Simulation summary

## Ni4GeSi in P-6m2, at 7.5 GPa
PBEsol results
volume: 11 Å3/atom

## zinc-blende NbN
PBEsol results
volume: 13 Å3/atom
experiment: NbN (Fm-3m): volume = 10.50 Å³/atom (diffraction)